Computed values

We ran DFT (r2SCAN) on Al5Zn2 (No. 15) and found that its field gradient Vzz (Zn) is -1.39 ×10²¹ V/m², its field gradient's asymmetry (Zn) is 0.70, its quadrupole coupling size (Zn) is 4.09 MHz and its highest NQR line (Zn) is 1.14 MHz.
When ilmenite-type NbNaO3 is calculated with DFT (r2SCAN), the field gradient Vzz (Na) is -0.091 ×10²¹ V/m², the field gradient's asymmetry (Na) is 0.00, the quadrupole coupling size (Na) is 0.229 MHz, the highest NQR line (Na) is 0.114 MHz, the field gradient Vzz (Nb) is 5.00 ×10²¹ V/m² and the field gradient's asymmetry (Nb) is 0.00. Measurements on NbNaO3 (Pmc21) find a quadrupole coupling of 2.1 MHz (for Na, for ²³Na, the larger of two sites, by nuclear magnetic resonance, on a sample made by solid-state synthesis) and a field gradient asymmetry of 0.7 (for Nb, give or take 0.1, by nuclear magnetic resonance).
When Cs3Ru2Cl9 (P63/mmc) is calculated with r2SCAN+rVV10, the field gradient Vzz (Ru) is 17.6 ×10²¹ V/m², the field gradient's asymmetry (Ru) is 0.00, the quadrupole coupling size (Ru) is 196 MHz and the highest NQR line (Ru) is 58.7 MHz.
When Sr2CrRuO6 (C2/m) is calculated with r2SCAN+U, the field gradient Vzz (Sr) is -1.27 ×10²¹ V/m², the field gradient's asymmetry (Sr) is 0.52, the quadrupole coupling size (Sr) is 9.40 MHz, the highest NQR line (Sr) is 1.53 MHz, the field gradient Vzz (Cr) is -0.20 ×10²¹ V/m² and the field gradient's asymmetry (Cr) is 0.75.
When AlCr3VSe8 (R3m) is calculated with DFT (r2SCAN), the field gradient Vzz (Al) is 0.04 ×10²¹ V/m², the field gradient's asymmetry (Al) is 0.00, the quadrupole coupling size (Al) is 0.147 MHz, the highest NQR line (Al) is 0.044 MHz, the field gradient Vzz (Cr) is -0.95 ×10²¹ V/m² and the field gradient's asymmetry (Cr) is 0.94.
When MgAgZn (P-6m2) is calculated with DFT (r2SCAN), the field gradient Vzz (Zn) is 6.09 ×10²¹ V/m², the field gradient's asymmetry (Zn) is 0.00, the quadrupole coupling size (Zn) is 18.0 MHz and the highest NQR line (Zn) is 5.39 MHz.
We ran r2SCAN+rVV10 on NaYI4 (P2/m) and found that its field gradient Vzz (Na) is 0.34 ×10²¹ V/m², its field gradient's asymmetry (Na) is 0.29, its quadrupole coupling size (Na) is 0.847 MHz, its highest NQR line (Na) is 0.429 MHz, its field gradient Vzz (Y) is -4.76 ×10²¹ V/m² and its field gradient's asymmetry (Y) is 0.17.
When M'-TaErO4 is calculated with DFT (r2SCAN), the field gradient Vzz (Ta) is -30.4 ×10²¹ V/m², the field gradient's asymmetry (Ta) is 0.20, the quadrupole coupling size (Ta) is 2332 MHz and the highest NQR line (Ta) is 498 MHz.
When tetragonal Nb2Bi2PbO9 is calculated with DFT (r2SCAN), the field gradient Vzz (Pb) is 9.65 ×10²¹ V/m², the field gradient's asymmetry (Pb) is 0.00, the field gradient Vzz (Bi) is -20.2 ×10²¹ V/m², the field gradient's asymmetry (Bi) is 0.00, the quadrupole coupling size (Bi) is 206 MHz and the highest NQR line (Bi) is 34.3 MHz.
When ZnC (No. 164) is calculated with r2SCAN+rVV10, the field gradient Vzz (Zn) is 10.1 ×10²¹ V/m², the field gradient's asymmetry (Zn) is 0.00, the quadrupole coupling size (Zn) is 29.7 MHz, the highest NQR line (Zn) is 8.91 MHz, the field gradient Vzz (C) is 2.40 ×10²¹ V/m² and the field gradient's asymmetry (C) is 0.00.
When Au13In2 (P-1) is calculated with DFT (r2SCAN), the field gradient Vzz (In) is -6.42 ×10²¹ V/m², the field gradient's asymmetry (In) is 0.74, the quadrupole coupling size (In) is 120 MHz and the highest NQR line (In) is 19.0 MHz.
We ran r2SCAN+rVV10 on C28H38Cl2Cu2N2P2PtS2 (No. 2) and found that its field gradient Vzz (N) is -7.77 ×10²¹ V/m², its field gradient's asymmetry (N) is 0.02, its quadrupole coupling size (N) is 3.84 MHz, its highest NQR line (N) is 2.90 MHz, its field gradient Vzz (Cu) is -6.21 ×10²¹ V/m² and its field gradient's asymmetry (Cu) is 0.93.
When Bi2In5Mg12 (No. 12) is calculated with DFT (r2SCAN), the field gradient Vzz (Bi) is 17.2 ×10²¹ V/m², the field gradient's asymmetry (Bi) is 0.01, the quadrupole coupling size (Bi) is 176 MHz and the highest NQR line (Bi) is 29.3 MHz.
When AgIO2F2 (No. 63) is calculated with r2SCAN+rVV10, the field gradient Vzz (Ag) is -10.5 ×10²¹ V/m², the field gradient's asymmetry (Ag) is 0.33, the field gradient Vzz (I) is -65.8 ×10²¹ V/m², the field gradient's asymmetry (I) is 0.77, the quadrupole coupling size (I) is 1095 MHz and the highest NQR line (I) is 301 MHz.
When ZrY3O (No. 221) is calculated with DFT (r2SCAN), the field gradient Vzz (O) is -1.34 ×10²¹ V/m², the field gradient's asymmetry (O) is 0.00, the quadrupole coupling size (O) is 0.827 MHz and the highest NQR line (O) is 0.248 MHz.
When NbCu2Se4 (No. 111) is calculated with r2SCAN+rVV10, the field gradient Vzz (Cu) is 1.21 ×10²¹ V/m², the field gradient's asymmetry (Cu) is 0.05, the quadrupole coupling size (Cu) is 6.45 MHz, the highest NQR line (Cu) is 3.23 MHz, the field gradient Vzz (Nb) is 6.14 ×10²¹ V/m² and the field gradient's asymmetry (Nb) is 0.00.